Computed values

Q: What does SevenNet-l3i5 (machine-learned potential) give for tetragonal silver gallium oxide in I4̄2d, #122?
A: The bulk modulus is 104 GPa.
In experiments on AgGaO2 (delafossite, R-3m), the bulk modulus is 172 GPa (powder, high-pressure X-ray diffraction).

Q: What does DFT-LDA give for Ni substituting for Pt (next to 5 Ag and 3 Pt) in Sr2Pt5Ag5 in Pmmm (1 in 10) (remark: doubtful: it includes the strain energy of another functional's geometry)?
A: The substitution energy is 0.86 eV.

Q: What does r²SCAN give for triclinic W₂Hf₂C₃ in P1̄, #2?
A: The lattice parameter along the a axis is 3.168 Å, the lattice parameter b is 5.416 Å, the lattice constant c is 5.581 Å, the mass density is 14.28 g/cc, the avg. NN distance r_NN is 2.141 Å and the average distance from W to its 4 nearest neighbors is 2.129 Å.

Q: What does r2SCAN+SOC give for the (110) surface of CaYPt2 in P4/mmm (12.2 Å film)?
A: The computed band gap is 0.00 eV.

Task: estimate the GGA-PBEsol result for Ti substituting for V in a sheet of VSe5 (1 in 6) (remark: doubtful).
Answer: electron work function 4.55 eV

Task: estimate the HSE06+D3 result for monoclinic Sb₆Se₆Te₂S in Cm, #8.
Answer: average distance from Te to its 3 nearest neighbors 2.958 Å and average distance from S to its 3 nearest neighbors 2.636 Å

Task: estimate the OFR2 result for Ga incorporated on the B sublattice (GaB) (6-fold site) in hexagonal Ru₆Nb₇B₈ in P6/m, #175 (1 of 16 replaced) (remark: doubtful: it includes the strain energy of another functional's geometry).
Answer: substitution energy 1.49 eV

Task: estimate the MN15-L result for Y incorporated on the Ag sublattice (YAg) in L1₂-ordered AgPt₃ (25% Y substitution).
Answer: mean density of states in a window of roughly ±0.4 eV centred on E_F 0.790 states/eV per atom

Q: What does DFT-LDA give for the tetragonal Cd₄AsSe₂I (100) surface in I4̄2m, #121 (15.6 Å thin film) (remark: doubtful: it includes the strain energy of another functional's geometry)?
A: The surface energy γ is 0.45 J m⁻².

Q: What does PBEsol+DMFT give for Ir incorporated on the Ru sublattice (IrRu) in hexagonal AlRuTi₄N₂ in P6̄m2, #187 (1 of 4 replaced)?
A: The largest screened d-shell local moment in the paramagnetic phase is 0.090 μB and the instantaneous d-shell moment (maximum over sites) is 1.548 μB.

Q: What does r²SCAN give for RhCo5Ni in Cm?
A: The net spin moment is 1.51 μ_B/atom.

Task: estimate the r²SCAN result for Ag incorporated on the Cd sublattice (AgCd) in tetragonal cadmium germanium nitride in I4̄2d, #122 (25% Ag substitution).
Answer: lattice parameter along the a axis 4.948 Å, lattice constant c 8.484 Å, mean distance between the dopant and its 4 nearest neighbours 2.277 Å and ΔV/V (per-atom volumes) -0.493 %